DFT results

As measured, OSr (Fm-3m) has a formation enthalpy of -592 kJ/mol (298 K, Kubaschewski thermochemical tables). r²SCAN predicts that NaCl-type OSr has a formation enthalpy of -2.98 eV atom⁻¹. r2SCAN+U predicts that CaFeO2 (space group P21/m) has a formation enthalpy of -2.35 eV atom⁻¹. r²SCAN predicts that CaLaO2 (space group P-3m1) has a formation enthalpy of -3.11 eV atom⁻¹. r²SCAN gives BaCoTe3 (space group P2_1/c) a formation enthalpy of -0.80 eV atom⁻¹. r²SCAN gives Mg2HfGeO6 (space group P21/c) (no spin) a formation enthalpy of -2.87 eV atom⁻¹. r2SCAN+rVV10 predicts that N6SnW2Zr (space group P-3) has a formation enthalpy of -0.60 eV atom⁻¹. r²SCAN gives CCrMoTa (space group P6_3mc) a formation enthalpy of -0.03 eV atom⁻¹. r2SCAN+rVV10 gives MnSe3Zr (space group Pnma) a formation enthalpy of -1.30 eV atom⁻¹. r2SCAN+rVV10 gives Bi2FeW (space group Cm) a formation enthalpy of 0.08 eV atom⁻¹. r²SCAN gives Cu3O2 (space group Cmmm) a formation enthalpy of -0.55 eV atom⁻¹. r2SCANh gives Be4C2NSc (space group R3m) a formation enthalpy of -0.72 eV atom⁻¹. r2SCAN+U gives MnO5ScTi (space group Pbca) a formation enthalpy of -3.09 eV atom⁻¹. r2SCAN+rVV10 gives CaAlC2 (space group C2/m) a formation enthalpy of -0.14 eV atom⁻¹. r²SCAN gives Zn3RuO5 (space group Pnma) a formation enthalpy of -1.41 eV atom⁻¹. r2SCAN+rVV10 predicts that CdO3Sr2 (space group P-3m1) has a formation enthalpy of -2.45 eV atom⁻¹. In the lab, AgI (phase not stated) shows a formation enthalpy of -61.84 kJ/mol, or -0.3205 eV/atom (298 K). r2SCAN+rVV10 predicts that AgI (space group P-42_1m) has a formation enthalpy of -0.24 eV atom⁻¹. r²SCAN predicts that Au2BiSi3 (space group Cmcm) has a formation enthalpy of 0.07 eV atom⁻¹. r²SCAN predicts that Ba4Mn2TiSnO11 (space group P42/mmc) has a formation enthalpy of -2.72 eV atom⁻¹. r²SCAN predicts that Cr2GeMn (space group Fm-3m) (no spin) has a formation enthalpy of 0.42 eV atom⁻¹. r²SCAN gives CaMnBeAs2 (space group P3m1) a formation enthalpy of -0.78 eV atom⁻¹. r2SCANh predicts that BaIn2O4 (space group P21/c) has a formation enthalpy of -2.15 eV atom⁻¹. r²SCAN predicts that B2Hf5 (space group C2/c) has a formation enthalpy of -0.34 eV atom⁻¹. r²SCAN gives BaCu2W (space group R-3m) a formation enthalpy of 0.36 eV atom⁻¹. r²SCAN predicts that Hf5C2 (space group I41/a) has a formation enthalpy of -0.58 eV atom⁻¹. r²SCAN gives AlCu2S3 (space group Cc) a formation enthalpy of -0.75 eV atom⁻¹. r²SCAN predicts that Bi2CsLaNa2 (space group Pbcm) has a formation enthalpy of -0.72 eV atom⁻¹. r²SCAN gives NZr3 (space group Cmmm) a formation enthalpy of -1.04 eV atom⁻¹. HSE gives RaAc2O4 (space group Cmcm) a formation enthalpy of -3.05 eV atom⁻¹. r²SCAN gives As4BaGe2Rh2 (space group P-1) a formation enthalpy of -0.36 eV atom⁻¹. r²SCAN predicts that Au2ScZn (space group Fm-3m) has a formation enthalpy of -0.64 eV atom⁻¹. r²SCAN predicts that In2N4W (space group I-42d) has a formation enthalpy of -0.18 eV atom⁻¹. r²SCAN predicts that Ti2WN2 (space group P4/nmm) has a formation enthalpy of -1.48 eV atom⁻¹.